At the HSE06 hybrid DFT level, Pb2CaTeO6 [R-3, no. 148] shows a calculated E_g^dir of 4.34 eV and a crystal density of 7.83 g cm⁻³. Experiment gives Pb2CaTeO6 (monoclinic) a density of 7.888 g/cm³ (X-ray density).

According to HSE06 hybrid DFT, BaNaI3 [Cmcm, no. 63] has a calculated E_g^dir of 4.51 eV.

At the HSE06+D3 level, V2O3F [Imma] shows an E_f of -2.76 eV per atom.

According to scattering in proportion to the density of states in r²SCAN with spin-orbit coupling, cubic dicalcium stannide [Fm-3m, no. 225] (temperature: 300, doping: 20) has a Seebeck coefficient α with DOS-proportional scattering at an n-type carrier density of 10²⁰ cm⁻³ and 300 K of -75 uV/K and a p-type Seebeck coefficient S (10²⁰ cm⁻³, 300 K, DOS-proportional scattering) of 192 uV/K.

According to r²SCAN+rVV10, sodium tetratungstate (Na2W4O13) [P-1, no. 2] has a cell volume per atom of 13.5 Å³ per atom.

According to HSE06 hybrid DFT, AgTlI2 [I4/mcm, no. 140] has a calculated E_g^dir of 2.24 eV, a crystal density of 6.69 g cm⁻³ and an energy relative to the most stable decomposition products of 27 meV/atom.

According to r²SCANh, strontium zincate (SrZnO2) [Pnma, no. 62] has a calculated E_g^dir of 3.67 eV, a crystal density of 5.62 g cm⁻³ and an energy relative to the most stable decomposition products of -13 meV/atom. Measurements on SrZnO2 (Pnma) find a band gap of 3.95 eV (nanostructure, optical absorption edge).

According to r2SCAN meta-GGA, Pd5Co3Fe8 [Pm-3m, no. 221] has a calculated band-gap energy of 0.00 eV.

At the r²SCAN+rVV10 level, Lu2RaO4 [Fd-3m, no. 227] shows a cell volume per atom of 17.1 Å³ per atom.

At the r2SCAN meta-GGA level, TcCoLu2O6 [P2_1/m, no. 11] shows a maximum on-site magnetic moment of 2.45 Bohr magnetons, a magnetisation μ_0M of 0.00 T and an energy advantage of parallel spin alignment over the best alternative arrangement of -64 meV per magnetic atom.

According to r2SCAN meta-GGA, TiBaTeO6 [P312, no. 149] has an incompressibility of 97 GPa.

According to r2SCAN meta-GGA, IrAgF7 [C2/m, no. 12] has a calculated band-gap energy of 0.13 eV.